vdW-DF2 predicts that Mg2NiPd (#123) (remark: doubtful: it relaxed to a cell whose proportions differ from the given one's by over 8%) has an energy of formation of -0.5 eV/atom.
DD-PBE0 predicts that GaLuTe3 (#36) (cell parameters taken from ScGaTe3) has a calculated band gap of 0.8 eV.
DFT-r2SCAN gives Na2Al2PoTe3 (Fmm2) a static permittivity of 18.
PET-OMat-S (machine-learned potential) predicts that AlIn4P5 (#119) has a volume of 25 Å³/atom.
DFT-r2SCAN gives KBiS2 (R3m) (at 3 GPa) (remark: without LO-TO splitting) a top optical phonon of 273 cm-1.
HSE06+D3(BJ) predicts that α-bismuth telluride has a calculated band gap of 0.9 eV. Experimentally, it has a band gap of 0.15 eV (rhombohedral tetradymite, spectroscopy).
r²SCAN+D3(BJ)-ATM gives BaFNaS (#129) an energy of formation of -2.7 eV/atom.
DFT-HSE06 gives CdO3Sr2 (#164) (cell parameters taken from Ca2CdO3) a calculated band gap of 4.2 eV.